Calculated properties

compound & symmetry & system & method & remark & result & experiment \\
\hline
chalcopyrite lithium gallium ditelluride & - & - & PBE+D3 & - & hole effective mass m_h* harmonically averaged over directions 0.330 mₑ; G_H 15.64 GPa; VRH-averaged elastic modulus E 40.84 GPa; C11 49.11 GPa; C12 24.89 GPa & - \\
quaternary Heusler VMnCoAl & F-43m, #216 & - & rSCAN & - & average volume per atom 11.5 Å^3/atom & - \\
Ba2O3 & I41md, #109 & - & HSE06@PBE & - & computed band gap 4.79 eV & - \\
hexagonal cadmium(II) selenide & - & uniaxial ε_[0001] = +3%, ε_⊥ = 0 & PBE+D3 & - & computed band gap 0.50 eV & unstrained CdSe (P63mc): band gap = 1.74 eV (300 K) \\
rock-salt zirconium(III) nitride & Fm-3m, #225 & - & RPBE & - & electronic DOS in a window of about ±0.2 eV centered on the Fermi energy 0.348 states/eV per atom; average electron speed at the Fermi level 9.840 10⁵ m/s & - \\
Al3As2Sb & P3m1 & on the lattice of Ga3As2Sb & DFT-PBE & - & hole effective mass m_h* harmonically averaged over directions 0.214 mₑ & - \\
ordered Hf0.5Zr0.5O2 & P21/m, #11 & (010) in-plane biaxial strain of +2.4%, no out-of-plane cell relaxation & PET-OMat-S (machine-learned potential) & - & E_strain 13.57 meV per atom; half-trace of the in-plane stress tensor (compression negative) 7.285 GPa & - \\
HfMoNbN3 & Imm2, #44 & - & DFT-PBEsol & - & mass per unit volume 10.58 g cm⁻³; average distance from each atom to its closest neighbor 2.146 Å; lattice parameter along the a axis 3.082 Å; b-axis lattice constant 4.348 Å; lattice constant c 9.587 Å; average nearest-neighbor distance at the 6-coordinate Mo site 2.247 Å & - \\
W6PtAl & Pm-3, #200 & - & PET-OMAD-S (machine-learned potential) & - & polycrystalline longitudinal elastic wave velocity v_l 5.022 km s⁻¹; polycrystalline shear wave velocity 2.714 km s⁻¹; Debye temperature derived from elastic moduli 362.9 K & - \\
scandium orthoniobate (ScNbO4) & Cmmm, #65 & +1.5% uniaxial strain parallel to [100] & MACE-MPA-0 (machine-learned potential) & without LO-TO splitting & highest optical phonon frequency at Γ 725 cm-1 & - \\
CaGaGeH & P3m1, #156 & (0001) in-plane biaxial strain of +2%, no out-of-plane cell relaxation & DFT-PBE & doubtful & average distance from each atom to its closest neighbor 2.127 Å & - \\
Mg2Cd2SeTe3 & Cm & +0.8% uniaxial strain along [001] & DFT-PBEsol & - & E_strain 0.196 meV per atom; uniaxial normal stress (compression negative) 0.287 GPa & - \\
GeBiSbS4 & - & ultrathin sheet & DFT-PBE & doubtful & conduction band minimum below the vacuum level 5.81 eV & - \\
Li3IrMn2O6 & C2/m, #12 & - & PBE+U & - & largest local spin magnetic moment μ_spin 4.170 μB & - \\
C11b NbSi2 & I4/mmm & - & DFT-PBE & - & average volume per atom 14.8 Å^3/atom & NbSi2 (P6222): volume = 14.60 Å³/atom (diffraction) \\
Ge3Si11 & Imm2, #44 & at p = 1.5 GPa & r2SCAN+rVV10 & - & average volume per atom 20.2 Å^3/atom & - \\
rutile titanium(IV) oxide & P42/mnm, #136 & (001) in-plane biaxial strain of -3%, no out-of-plane cell relaxation & DFT (r2SCAN) & - & computed lowest direct band-gap energy E_dir 2.307 eV & unstrained TiO2 (rutile, P42/mnm): smallest direct gap = 3.2 eV \\
HfWSi4 & Cmmm, #65 & - & DFT-PBEsol & - & ΔH_f -0.41 eV atom⁻¹ & - \\
ordered Si0.25Ge0.75 & P3m1, #156 & biaxially strained by +2% in the (0001) plane & DFT-PBEsol & - & strain perpendicular to the (0001) plane -0.653 % & - \\
CoNi & R-3m, #166 & - & DFT-PBEsol & - & ΔH_f 0.01 eV atom⁻¹ & - \\
B2 indium monobismuthide & - & - & DFT-PBEsol & - & electronic DOS in a window of about ±0.2 eV centered on the Fermi energy 0.580 states/eV per atom; average electron speed at the Fermi level 11.12 10⁵ m/s; energy relative to the Immm phase 35.63 meV per atom & - \\
ZrWO5 & I4mm, #107 & - & DFT-PBEsol & doubtful & hole effective mass m_h* harmonically averaged over directions 1.555 mₑ & - \\
Mn2Zn2Ta2O9 & P-3c1, #165 & - & PBE+U & - & ΔH_f -2.58 eV atom⁻¹ & - \\
In8Te3Se3S2 & Pm, #6 & - & DFT (LDA) & doubtful: it includes the strain energy of another functional's geometry & ΔH_f -0.40 eV atom⁻¹ & - \\
ZrIr4Al & F-43m, #216 & - & SevenNet-l3i5 (machine-learned potential) & without LO-TO splitting & highest optical phonon frequency at Γ 248 cm-1 & - \\
Ba4TiCr3O12 & Cmmm, #65 & - & PBE+U & - & lattice parameter along the a axis 7.981 Å; b-axis lattice constant 16.06 Å; lattice constant c 3.971 Å & - \\
ordered SnS1.25Se0.75 & P3m1, #156 & biaxially strained by -1% in the (0001) plane & PBE+D3(BJ) & - & E_strain 2.137 meV per atom; half-trace of the in-plane stress tensor (compression negative) -1.426 GPa & - \\
lithium metaborate (LiBO2) & P21/c, #14 & - & PET-OMAD-S (machine-learned potential) & - & average volume per atom 9.3 Å^3/atom & volume = 9.26 Å³/atom (diffraction) \\
ordered Hf0.25Ti0.75Si & Pm, #6 & (001) in-plane biaxial strain of +2%, no out-of-plane cell relaxation & DFT (r2SCAN) & doubtful & E_strain 13.41 meV per atom & - \\
MgAl3B8 & Pmmm, #47 & biaxially strained by +3.6% in the (001) plane & DFT-PBE & - & average volume per atom 9.3 Å^3/atom & - \\
In5Sb4As & Imm2 & - & PET-MAD-S 1.6 (machine-learned potential) & - & average volume per atom 33.6 Å^3/atom & - \\
D022 NbPd3 & I4/mmm, #139 & biaxially strained by +1.6% in the (100) plane & DFT (r2SCAN) & - & lattice constant c 8.157 Å; mass per unit volume 11.05 g cm⁻³; average distance from each atom to its closest neighbor 2.756 Å; shortest Nb–neighbor distance in the first coordination shell 2.756 Å; maximum distance from Nb to its first-shell neighbors 2.854 Å; strain perpendicular to the (100) plane -2.010 % & unstrained NbPd3 (I4/mmm): a = 3.895, c = 7.913 Å (diffraction) \\